Formula, Space group, Method, Remark, Result, measured
Ba2CdTe3, Pnma, HSE06, -, calculated smallest direct gap 2.16 eV, -
BiMgO3, R3, HSE06, -, calculated smallest direct gap 2.61 eV; calculated band gap with SOC 1.96 eV, -
SiBr2Cl2, P21/c, HSE06, -, calculated smallest direct gap 5.95 eV; calculated band gap with SOC 5.85 eV, -
Mg2Te3O8, C2/c, HSE06, -, calculated smallest direct gap 4.85 eV; calculated band gap with SOC 4.76 eV, -
CaSmAlO4, I4mm, HSE06, 4f levels left out, calculated smallest direct gap 5.43 eV; calculated band gap with SOC 4.89 eV, -
NaSn2, C2/m, HSE06, -, calculated smallest direct gap 0.45 eV; calculated band gap with SOC 0.15 eV, -
BaCdHf7O16, R3, r²SCAN0, -, calculated smallest direct gap 5.98 eV; crystallographic density D_x 9.38 g/cm^3; decomposition energy (negative if stable) 51 meV per atom, -
Mg2GaSbN4, Pmn21, HSE06, -, calculated smallest direct gap 2.64 eV; calculated band gap with SOC 2.64 eV, -
ScMoO4, Pbcn, PBE0, -, calculated smallest direct gap 2.34 eV; crystallographic density D_x 4.96 g/cm^3, -
SrPbCl2F2, P4mm, HSEsol, -, calculated smallest direct gap 5.24 eV; calculated band gap with SOC 4.68 eV; crystallographic density D_x 5.75 g/cm^3; decomposition energy (negative if stable) 16 meV per atom, -
Bi14O20(SO4), Cm, HSE06, -, calculated smallest direct gap 3.95 eV; calculated band gap with SOC 3.56 eV, -
MgMnZr2O6, R3, r²SCAN+U, -, calculated smallest direct gap 3.70 eV, -
Pb4TiO10, P-1, HSE06, -, calculated smallest direct gap 1.46 eV; calculated band gap with SOC 1.50 eV; crystallographic density D_x 8.79 g/cm^3; decomposition energy (negative if stable) 43 meV per atom, -
wurtz-stannite Ag2CdSiS4, -, HSEsol, -, calculated smallest direct gap 2.18 eV; calculated band gap with SOC 2.18 eV; crystallographic density D_x 4.65 g/cm^3; decomposition energy (negative if stable) -16 meV per atom, "band gap 2.56 eV (powder, diffuse reflectance)"
NaBa3VO6, R-3c, HSE06, -, calculated smallest direct gap 3.35 eV; calculated band gap with SOC 3.35 eV, -
LiLa4AuO8, Cmmm, HSE06, -, calculated smallest direct gap 3.37 eV, -
BaCu2Te2, Pnma, HSE06, -, calculated smallest direct gap 1.24 eV; calculated band gap with SOC 1.06 eV, -
Cu3ScSe3, R-3, HSE06, -, calculated smallest direct gap 1.83 eV; calculated band gap with SOC 1.56 eV, -
Cu2GaAlTe4, I-4, HSE06, -, calculated smallest direct gap 1.68 eV; calculated band gap with SOC 1.42 eV; crystallographic density D_x 5.51 g/cm^3; decomposition energy (negative if stable) 0 meV per atom, "Cu2GaAlTe4 (alloy, I-42d): band gap 1.42 eV (nanostructure), band gap 1.45 eV (nanostructure)"
luzonite-type InGa3As4, -, HSEsol, -, calculated smallest direct gap 0.98 eV; calculated band gap with SOC 0.86 eV; crystallographic density D_x 5.49 g/cm^3; decomposition energy (negative if stable) 19 meV per atom, "In0.25Ga0.75As (alloy, F-43m): band gap 1.18 eV (film, strained on GaAs, optical measurement)"
YInSe2, R-3m, HSE06, -, calculated smallest direct gap 2.06 eV, -
CdZnSe2, P-4m2, r²SCAN+rVV10, -, calculated smallest direct gap 1.30 eV, "CdZnSe2 (alloy, F-43m): band gap 2.1 eV (experimental value quoted from Adachi's 2009 compilation)"
Sb2OS2, P4/nmm, HSE06, -, calculated smallest direct gap 0.47 eV, -
Dy3TaO7, C2221, HSE06, 4f levels left out, calculated smallest direct gap 5.36 eV, -
Ba3BiMg8(PO4)8, P-1, r²SCAN0, -, calculated smallest direct gap 4.49 eV; crystallographic density D_x 3.55 g/cm^3; decomposition energy (negative if stable) 34 meV per atom, -
BiAlTe, Pnma, HSE06, -, calculated smallest direct gap 1.52 eV; calculated band gap with SOC 0.78 eV, -
Li2GaBO4, I-4, r²SCAN, -, calculated smallest direct gap 5.58 eV, -
La3AgSnS7, P63, HSE06, -, calculated smallest direct gap 3.12 eV; crystallographic density D_x 5.04 g/cm^3; decomposition energy (negative if stable) -23 meV per atom, "density 5.158 g/cm³ (hexagonal, X-ray density)"
HoClF2, P42/mnm, HSE06, 4f levels left out, calculated smallest direct gap 7.45 eV, -
wurtzite LiCl, -, HSE06, -, calculated smallest direct gap 7.40 eV, LiCl (Fm-3m): optical gap 8.6 eV (lowest absorption peak)
AlGeTe3, P-31m, HSE06, -, calculated smallest direct gap 1.78 eV; calculated band gap with SOC 1.46 eV, -
Ba3Tc2O8, R-3m, r²SCAN, -, calculated smallest direct gap 1.54 eV, -